Sb5O7I in P21/c
functional: RPBE
remark: it relaxed far from the starting structure
cell volume per atom: 26 Å3/atom
lab value: volume = 19.20 Å³/atom (diffraction)

antifluorite dimagnesium germanide
functional: HSE
cell volume per atom: 22 Å3/atom

langbeinite-type dithallium dicadmium sulfate
functional: LAK
cell volume per atom: 15 Å3/atom
lab value: volume = 14.69 Å³/atom (diffraction)

thorium oxide selenide in P4/nmm
functional: r2SCAN+D4
cell volume per atom: 19 Å3/atom
lab value: volume = 19.10 Å³/atom (diffraction)

Al3Pt2 in P-3m1
functional: revTPSS
cell volume per atom: 16 Å3/atom

cubic calcium titanium oxide in Pm-3m
functional: BLYP
cell volume per atom: 12 Å3/atom
lab value: CaTiO3 (Pnma): volume = 11.17 Å³/atom (diffraction)

B2 AgMg in Pm-3m
functional: revTPSS
cell volume per atom: 18 Å3/atom
lab value: volume = 18.00 Å³/atom (diffraction)

ZnBa2Si2O7 in C2/c
functional: GGA-PBE
cell volume per atom: 15 Å3/atom
lab value: volume = 14.81 Å³/atom (293 K, diffraction)

HoPt2 in Fd-3m
functional: r²SCAN
cell volume per atom: 18 Å3/atom
lab value: volume = 18.19 Å³/atom (diffraction)

V in Im-3m
functional: DFT-LDA
cell volume per atom: 13 Å3/atom
lab value: volume = 13.85 Å³/atom (diffraction)

Heusler GaTiNi2 in Fm-3m
functional: RPBE
cell volume per atom: 13 Å3/atom
lab value: volume = 12.71 Å³/atom (diffraction)

Pd3Gd in Pm-3m
functional: r2SCANh
cell volume per atom: 17 Å3/atom
lab value: volume = 16.98 Å³/atom (diffraction)